Simulation summary

crystal  symmetry  system  functional  remark  result  experiment
WSi4C5  R3m, #160  -  PBEsol  -  volumetric mass density 5.464 g cm⁻³; average nearest-neighbor distance ⟨dNN⟩ 1.899 Å; lattice parameter a 3.086 Å; length of lattice vector c 39.38 Å; average distance from the W site to its 4 nearest neighbors 2.040 Å  -
NaTaO3  R3c, #161  -  PBEsol  -  volumetric mass density 7.058 g cm⁻³; average nearest-neighbor distance ⟨dNN⟩ 2.039 Å; lattice parameter a 5.492 Å; length of lattice vector c 13.61 Å; average distance from the Na site to its 6 nearest neighbors 2.537 Å  NaTaO3 (perovskite type, Pnma): density 7.119 g/cm³ (X-ray cell volume)
cubic spinel Ge3N4  -  -  r2SCAN  -  volumetric mass density 6.542 g cm⁻³; average nearest-neighbor distance ⟨dNN⟩ 1.923 Å; lattice parameter a 8.224 Å; average first-shell bond length around the Ge site 1.968 Å  density 6.57 g/cm³ (γ, spinel), a = 8.213 Å (powder, X-ray diffraction)
ZrCrN2  P4/mmm, #123  -  PBEsol  -  volumetric mass density 6.774 g cm⁻³; average nearest-neighbor distance ⟨dNN⟩ 2.176 Å; lattice parameter a 3.106 Å; length of lattice vector c 4.351 Å; average distance from the Cr site to its 6 nearest neighbors 2.189 Å  -
MoPdSi2  P21, #4  -  PBEsol  -  volumetric mass density 7.684 g cm⁻³; average nearest-neighbor distance ⟨dNN⟩ 2.459 Å; lattice parameter a 4.813 Å; b-axis length 4.718 Å; length of lattice vector c 4.923 Å; lattice angle β of the conventional cell 91.69 °  -
SrAl2SnO6  R32, #155  -  PBEsol  -  volumetric mass density 5.661 g cm⁻³; average nearest-neighbor distance ⟨dNN⟩ 1.965 Å; lattice parameter a 5.271 Å; length of lattice vector c 13.03 Å  -
YSmCuO4  I4mm, #107  -  PBE  -  volumetric mass density 6.747 g cm⁻³; average nearest-neighbor distance ⟨dNN⟩ 2.133 Å; lattice parameter a 3.900 Å; length of lattice vector c 11.87 Å; average distance from the Y site to its 4 nearest neighbors 2.252 Å  -
MnMoP2  P-3m1, #164  -  PBEsol  -  volumetric mass density 6.755 g cm⁻³; average nearest-neighbor distance ⟨dNN⟩ 2.327 Å; lattice parameter a 3.189 Å; length of lattice vector c 5.939 Å; average distance from the Mo site to its 6 nearest neighbors 2.449 Å  -
zincblende AlP  -  +0.8% (001) biaxial strain  PBE  -  volumetric mass density 2.281 g cm⁻³; average nearest-neighbor distance ⟨dNN⟩ 2.393 Å; shortest Al–X distance (X in the first shell) 2.393 Å; largest Al–ligand distance in the first coordination shell 2.393 Å; ε⊥ (normal to the (001) plane) -0.789 %  unstrained AlP (cubic, F-43m): density 2.4 g/cm³ (300 K)
Sr2TiPbO6  P4/mmm, #123  -  PBEsol  -  volumetric mass density 6.543 g cm⁻³; average nearest-neighbor distance ⟨dNN⟩ 2.147 Å; lattice parameter a 5.719 Å; length of lattice vector c 4.084 Å; average distance from the Sr site to its 12 nearest neighbors 2.870 Å  -
Nb6PbGe  P-6m2, #187  -  PBEsol  -  volumetric mass density 9.745 g cm⁻³; average nearest-neighbor distance ⟨dNN⟩ 2.827 Å; lattice parameter a 5.832 Å; length of lattice vector c 4.844 Å; average distance from the Nb site to its 12 nearest neighbors 2.929 Å  -
Co2FeAl  Cmcm  -  PBEsol  -  volumetric mass density 7.471 g cm⁻³; average nearest-neighbor distance ⟨dNN⟩ 2.420 Å; lattice parameter a 5.606 Å; b-axis length 11.29 Å; length of lattice vector c 5.638 Å  -
ordered Hf0.25Zr0.75O2  C2/c, #15  -  PBE  -  volumetric mass density 7.000 g cm⁻³; average nearest-neighbor distance ⟨dNN⟩ 2.071 Å; lattice parameter a 7.228 Å; b-axis length 21.07 Å; length of lattice vector c 5.111 Å; lattice angle β of the conventional cell 135.0 °  -
CuCr2S4  C2/m, #12  -  PBE  not the ground state  volumetric mass density 4.559 g cm⁻³; average nearest-neighbor distance ⟨dNN⟩ 2.321 Å; lattice parameter a 12.54 Å; b-axis length 3.361 Å; length of lattice vector c 5.684 Å; lattice angle β of the conventional cell 115.8 °  -
TiTaCSi  R3m  -  r2SCAN  -  volumetric mass density 8.255 g cm⁻³; average nearest-neighbor distance ⟨dNN⟩ 2.286 Å; lattice parameter a 3.072 Å; length of lattice vector c 19.86 Å; average distance from the Ti site to its 3 nearest neighbors 2.105 Å  -
NiCoB2  P21/m, #11  -  PBE  -  volumetric mass density 7.288 g cm⁻³; average nearest-neighbor distance ⟨dNN⟩ 1.953 Å; lattice parameter a 3.917 Å; b-axis length 2.983 Å; length of lattice vector c 5.432 Å; lattice angle β of the conventional cell 90.88 °  -
hcp Ni  -  -  PBEsol  -  volumetric mass density 9.367 g cm⁻³; average nearest-neighbor distance ⟨dNN⟩ 2.447 Å; lattice parameter a 2.447 Å; length of lattice vector c 4.014 Å; shortest interatomic distance involving Ni 2.447 Å  a = 2.5, c = 4.09 Å (α, hcp); Ni (cubic close-packed, Fm-3m): density 8.902 g/cm³ (298 K)
PbGe5  I-4m2, #119  -  r2SCAN  -  volumetric mass density 6.160 g cm⁻³; average nearest-neighbor distance ⟨dNN⟩ 2.523 Å; lattice parameter a 4.150 Å; length of lattice vector c 17.86 Å; average distance from the Pb site to its 4 nearest neighbors 2.678 Å  -
Ti3Mo3C4Si2  P3m1  -  PBEsol  -  volumetric mass density 6.343 g cm⁻³; average nearest-neighbor distance ⟨dNN⟩ 2.192 Å; lattice parameter a 3.038 Å; length of lattice vector c 17.55 Å; average first-shell bond length around the Mo site 2.145 Å  -
ordered ZnS0.5Se0.5  P-4m2, #115  -  PBE  -  volumetric mass density 4.606 g cm⁻³; average nearest-neighbor distance ⟨dNN⟩ 2.399 Å; lattice parameter a 3.950 Å; length of lattice vector c 5.586 Å; average distance from the Zn site to its 4 nearest neighbors 2.420 Å  -
TaO2  I41/amd, #141  -  r2SCAN  -  volumetric mass density 9.997 g cm⁻³; average nearest-neighbor distance ⟨dNN⟩ 2.008 Å; lattice parameter a 4.016 Å; length of lattice vector c 8.773 Å; average distance from the Ta site to its 6 nearest neighbors 2.056 Å  TaO2 (phase not stated): density 10 g/cm³ (tetragonal)
monoclinic Cr3Te4  -  AFM stacking of FM (010) layers  PBEsol  -  volumetric mass density 7.151 g cm⁻³; average nearest-neighbor distance ⟨dNN⟩ 2.671 Å  -
In4P3N  P-43m  +1.6% biaxial strain in the (001) plane  PBE  -  volumetric mass density 4.930 g cm⁻³; average nearest-neighbor distance ⟨dNN⟩ 2.392 Å; shortest In–X distance (X in the first shell) 2.286 Å; largest In–ligand distance in the first coordination shell 2.572 Å; ε⊥ (normal to the (001) plane) -1.793 %  -
MnTe2  P63/mmc, #194  -  rev-vdW-DF2  -  volumetric mass density 6.854 g cm⁻³; average nearest-neighbor distance ⟨dNN⟩ 2.676 Å; lattice parameter a 3.661 Å; length of lattice vector c 12.95 Å; shortest interatomic distance involving Mn 2.676 Å  MnTe2 (Pa-3): density 6.15 g/cm³ (from lattice constant)
GaSc3N4  P-43m  -  PBE  -  volumetric mass density 3.892 g cm⁻³; average nearest-neighbor distance ⟨dNN⟩ 2.054 Å; lattice parameter a 4.809 Å; average distance from the Sc site to its 4 nearest neighbors 2.102 Å  -
L10 CuAu  P4/mmm  -  PBE  -  volumetric mass density 14.42 g cm⁻³; average nearest-neighbor distance ⟨dNN⟩ 2.739 Å; lattice parameter a 2.836 Å; length of lattice vector c 3.730 Å; average distance from the Au site to its 12 nearest neighbors 2.771 Å  a = 2.8, c = 3.67 Å (X-ray diffraction); CuAu (tetra-auricupride, P4/mmm): density 15.03 g/cm³
Pt4GeHf  P-6m2, #187  -  r2SCAN  -  volumetric mass density 17.53 g cm⁻³; average nearest-neighbor distance ⟨dNN⟩ 2.646 Å; lattice parameter a 4.511 Å; length of lattice vector c 5.545 Å; average distance from the Hf site to its 3 nearest neighbors 2.605 Å  -
Nb6PtAl  Pm-3  -  PBEsol  -  volumetric mass density 9.579 g cm⁻³; average nearest-neighbor distance ⟨dNN⟩ 2.621 Å; lattice parameter a 5.131 Å; average distance from the Nb site to its 14 nearest neighbors 2.982 Å  -
ZnSiSb2  P3m1  -  PBEsol  -  volumetric mass density 5.119 g cm⁻³; average nearest-neighbor distance ⟨dNN⟩ 2.581 Å; lattice parameter a 4.250 Å; length of lattice vector c 6.987 Å; average first-shell bond length around the Sb site 2.653 Å  -
Bi2TeSe  P3m1  -  rVV10  -  volumetric mass density 7.715 g cm⁻³; average nearest-neighbor distance ⟨dNN⟩ 3.083 Å; lattice parameter a 4.410 Å; length of lattice vector c 23.94 Å; average first-shell bond length around the Bi site 3.105 Å  -
TaNbMoSi6  P2221, #17  P2221 ordering, 100% unlike pairs  PBEsol  -  volumetric mass density 7.087 g cm⁻³; average nearest-neighbor distance ⟨dNN⟩ 2.550 Å; lattice parameter a 4.730 Å; b-axis length 6.536 Å; length of lattice vector c 8.160 Å  -
ZrTaB2  P4/mmm  -  r2SCAN  -  volumetric mass density 9.223 g cm⁻³; average nearest-neighbor distance ⟨dNN⟩ 2.364 Å; lattice parameter a 3.345 Å; length of lattice vector c 4.728 Å; average distance from the B site to its 6 nearest neighbors 2.365 Å  -